Calculated properties

pyrite iron disulfide was studied in DFT-PBE, where its Fe spin moment equals 0.00 Bohr magnetons.
Within r2SCAN+U, Reuss's bound at 300 K, Tb3Fe5O12 in Ia-3d is found to have a compression modulus of 161 GPa.
cubic Ca₄Al₆WO₁₆ in I4̄3m was studied in r2SCAN+rVV10, where its enthalpy of formation equals -3.2 eV atom⁻¹.
orthorhombic CsCu₂I₃ in Cmcm was studied in hybrid DFT (HSE06), where its calculated minimum direct band gap equals 3.47 eV.
Within rev-vdW-DF2, Mo2BC in Cmcm is found to have a sound velocity, longitudinal of 8.18 km/s, a shear-wave speed of 4.68 km/s and a θ_Debye of 708 K. In the lab, it shows a Debye temperature of 529 K (orthorhombic, calorimetric, counted per Mo atom only).
chromium aluminum carbide MAX phase in P6₃/mmc was studied in PBEsol, at 300 K with vibrations, on the crystal relaxed again in that, where its atomic volume equals 11 A^3/atom.
C15 ZrFe2 in Fd-3m was studied in r2SCAN0, where its enthalpy of formation equals -0.2 eV atom⁻¹. In experiments on it, the formation enthalpy is -75 kJ/mol (298.15 K, value recommended from a review of earlier thermodynamic measurements).
Within revPBE, cadmium thiogallate (CdGa₂S₄) is found to have a cell length a of 5.723 Å and a unit-cell parameter c of 10.474 Å. Measurements on it find a = 5.577, c = 10.08 Å (defect chalcopyrite, 298 K).
Within BEEF-vdW, orthorhombic sodium metasilicate in Cmc2₁ is found to have a cell length a of 10.628 Å, a lattice parameter b of 6.155 Å and a unit-cell parameter c of 4.884 Å. Experiment gives it a = 10.43, b = 6.02, c = 4.81 Å (diffraction, on the paper's own axes).
Within HSE06+D3, rutile zinc fluoride is found to have an elastic modulus C33 of 204 GPa, an elastic modulus C44 of 38.5 GPa and an elastic modulus C66 of 87.3 GPa. Experimentally, it has a C33 of 192.2 GPa, a C44 of 39.5 GPa and a C66 of 80.7 GPa.
Within r2SCANh, hexagonal AlTi₄N₃ in P6₃/mmc is found to have an atomic volume of 11 A^3/atom. In experiments on AlTi4N3 (P63/mmc), the volume is 11.33 Å³/atom (diffraction).
cubic HoNiSb in F4̄3m was studied in B3LYP, where its cell length a equals 6.377 Å. Measurements on it find a = 6.29 Å (diffraction).
Within B3LYP, monoclinic samarium oxide (r2SCAN-optimized structure) (remark: 4f levels left out) is found to have a calculated VBM–CBM gap of 5.7 eV. Experimentally, Sm2O3 (B-form, C2/m) has an optical gap of 5.04 eV (film, 298 K, UV absorption edge).
Within PBE+D3, EuF2 in Fm-3m is found to have a νTO(Γ) of 169 1/cm. As measured, EuF2 (Fm-3m) has a zone-centre TO phonon of 194 cm⁻¹ (fluorite, infrared-active F1u mode).
Mo2S3 in P21/m was studied in r2SCANh, where its calculated VBM–CBM gap equals 0.0 eV.
MgCr2O4 in Fd-3m was studied in HSEsol, where its cell length a equals 8.262 Å. In the lab, MgCr2O4 (Fd-3m) shows a = 8.333 Å (picrochromite, spinel, 299 K, X-ray diffraction).
orthorhombic Ga₂SnGeS₆ in Fdd2 (lattice parameters and atomic positions from r2SCAN+rVV10) was studied in hybrid DFT (HSE06), where its calculated VBM–CBM gap equals 2.2 eV.
rock-salt lanthanum monosulfide was studied in revPBE+D3, where its νTO(Γ) equals 273 1/cm.
Within r2SCAN+D4, hexagonal lutetium in P6₃/mmc is found to have a net magnetization of 0.6 μ_B/atom.
Within DFT (LDA), cubic boron antimonide in F4̄3m is found to have an atomic volume of 17 A^3/atom.
Heusler Ni2TiGa in Fm-3m was studied in MS2, where its cell length a equals 5.820 Å. As measured, Ni2TiGa (Fm-3m) has a = 5.88 Å (diffraction).
hP12-WB2 in P63/mmc was studied in optB86b-vdW, where its elastic modulus C33 equals 682 GPa, its elastic modulus C44 equals 222 GPa and its elastic modulus C66 equals 223 GPa.
CaSnSiO5 in C2/c was studied in HSEsol, where its calculated minimum direct band gap equals 5.57 eV.
Within BLYP, trigonal rubidium iron molybdate in P3̄m1 (remark: the highest of several in any direction) is found to have a longitudinal-optical (LO) phonon frequency at the Brillouin zone center of 912 1/cm.
cubic copper nitride in Pm3̄m was studied in DFT-PBEsol (remark: without LO-TO splitting), where its ω_max(Γ) equals 672 1/cm. Experiment gives Cu3N (cubic anti-ReO3, Pm-3m) a highest zone-centre phonon of 629.1 cm⁻¹ (film, FTIR reflectivity and transmissivity).
cubic calcium fluoride in Fm3̄m was studied in PBE+D3, where its sound velocity, longitudinal equals 6.52 km/s, its shear-wave speed equals 3.55 km/s and its θ_Debye equals 488 K. As measured, it has a longitudinal speed of sound of 6.68 km/s (fluorite), a transverse speed of sound of 3.67 km/s (295.5 K, Hill average of single-crystal constants) and a Debye temperature of 474 K (fluorite, calorimetric).
rock-salt silver fluoride was studied in r2SCAN+rVV10 (remark: the same as its TO mode, since it is a metal in this method), where its longitudinal-optical (LO) phonon frequency at the Brillouin zone center equals 206 1/cm. Measurements on AgF (Fm-3m) find a zone-centre LO phonon of 9.6 THz, or 320 cm⁻¹ (NaCl structure).
tetragonal V₅Ge₃ in I4/mcm was studied in r2SCAN+D3, where its V spin moment equals 0.89 Bohr magnetons.
spinel zinc gallate (r2SCAN-optimized structure) was studied in DD-r2SCANH with spin-orbit coupling, where its calculated minimum direct band gap equals 5.83 eV.
tetragonal K₂Ce(PO₄)₂ in I4₁/amd was studied in B3LYP, where its atomic volume equals 16 A^3/atom. Experiment gives K2Ce(PO4)2 (I41/amd) a volume of 15.86 Å³/atom (diffraction).
rock-salt calcium sulfide was studied in SCAN, where its cell length a equals 5.683 Å. In experiments on CaS (Fm-3m), a = 5.69 Å (powder, X-ray diffraction).
Within r2SCAN0, rock-salt potassium iodide is found to have a cell length a of 7.090 Å. Experimentally, KI (Fm-3m) has a = 7.06 Å.